{"formula": "ordered Ta₀.₅Nb₀.₅As₀.₅P₀.₅", "sg": "Cm", "case": "+1.5% shear strain between [100] and [010]", "xc": "DFT (PBEsol)", "strain energy [meV/atom]": 1.142, "stress in shear [GPa]": 1.512}
{"formula": "Mn6Co7", "sg": "R-3m", "case": "at 4 GPa", "xc": "MEAM (force field)", "V/N [Å³ per atom]": 11.5}
{"formula": "ordered CdAs₀.₇₅P₁.₂₅", "sg": "P1", "xc": "HSE06 hybrid DFT", "formation energy from the elements [eV per atom]": -0.15}
{"formula": "ordered HfSe₁.₂₅S₀.₇₅", "sg": "Pm", "xc": "PET-MAD-S 1.6+D3(BJ) (machine-learned potential)", "G_Hill [GPa]": 20.41, "Young's modulus (Voigt–Reuss–Hill average) [GPa]": 50.89, "Voigt-Reuss-Hill Poisson ratio ν_VRH": 0.247}
{"formula": "Cu₃TlSe₂", "sg": "C2/m", "xc": "vdW-DF-cx", "theoretical lowest direct band-gap energy E_dir [eV]": 0.323}
{"formula": "VBa₂O₃H", "sg": "Immm", "xc": "DFT (PBEsol)", "incompressibility [GPa]": 103}
{"formula": "In3AlAs4", "sg": "Cmmm", "xc": "DFT (PBEsol)", "density of states within about 0.2 eV of the Fermi energy [states/eV per atom]": 0.541}
{"formula": "Zn₃Se₂Te", "sg": "I4̄m2", "xc": "DFT (PBEsol)", "V/N [Å³ per atom]": 24.2}
{"formula": "rhombohedral arsenic telluride", "case": "+2.4% uniaxial strain along [0001]", "xc": "r2SCAN+D3(BJ)", "theoretical lowest direct band-gap energy E_dir [eV]": 0.408, "observed": "unstrained As2Te3 (monoclinic, C2/m): band gap = 1.0 eV (0 K)"}
{"formula": "HP1-SiS2", "sg": "P21/c", "case": "-2.4% uniaxial strain along [001]", "xc": "rev-vdW-DF2", "V/N [Å³ per atom]": 22.4, "observed": "unstrained SiS2 (I-42d): volume = 21.34 Å³/atom (diffraction)"}
{"formula": "PdCoIr₂Si₂", "sg": "P3m1", "case": "-2% biaxial strain in the (0001) plane", "xc": "r2SCAN+rVV10", "density of states within about 0.4 eV of the Fermi energy [states/eV per atom]": 0.494, "spin polarisation near the Fermi level [%]": -27.22, "maximum site-projected spin moment [μ_B]": 1.656, "strain energy [meV/atom]": 12.77, "mean in-plane stress σ_∥ (positive = tensile) [GPa]": -7.528}
{"formula": "AlNiCo₂", "sg": "P4/mmm", "xc": "HSE06 hybrid DFT", "remark": "doubtful: it relaxed to a cell whose proportions differ from the given one's by over 8%", "density of states within about 0.2 eV of the Fermi energy [states/eV per atom]": 0.266, "spin polarisation near the Fermi level [%]": 9.64, "maximum site-projected spin moment [μ_B]": 1.974}
{"formula": "K2CdZnF6", "sg": "Fm-3m", "xc": "r2SCAN meta-GGA", "average electron effective mass [m_0]": 0.47}
{"formula": "phosphorus trifluoride", "sg": "P6₃", "xc": "r2SCAN+D3(BJ)", "remark": "doubtful", "V/N [Å³ per atom]": 16.2}
{"formula": "NiMo₄Cr", "sg": "P3m1", "xc": "SevenNet-0 (machine-learned potential)", "elastic tensor component C11 [GPa]": 339.3, "elastic tensor component C12 [GPa]": 272.8, "elastic tensor component C13 [GPa]": 203.5, "elastic tensor component C33 [GPa]": 396.6, "elastic tensor component C44 [GPa]": 21.29}
{"formula": "CuAs2O6", "sg": "P-1", "case": "-1.6% uniaxial strain along [010]", "xc": "HSE06+D3", "largest Cu–ligand distance in the first coordination shell [Å]": 2.001, "average transverse strain [%]": 0.463}